Simulation summary

Q: What does DFT (r2SCAN) give for AlF3 (Cmcm)?
A: The lattice thermal conductivity in its best direction at 300 K by the Boltzmann equation in r2SCAN is 13.40 W/(m K).

Task: estimate the r2SCAN+U result for Fe13O15 (P-1).
Answer: density 5.43 g/cm³ and energy above competing phases 51 meV/atom

In the lab, Cd2Se3Zn (alloy, P63mc) shows a band gap of 1.99 eV (295 K, photoluminescence).
Q: What does HSEsol give for Cd2Se3Zn (Imm2)?
A: The theoretical band gap is 1.61 eV.

Task: estimate the DFT (r2SCAN) result for wakefieldite (O4VY).
Answer: lattice thermal conductivity in r2SCAN at 300 K in the best direction 11.30 W/(m K)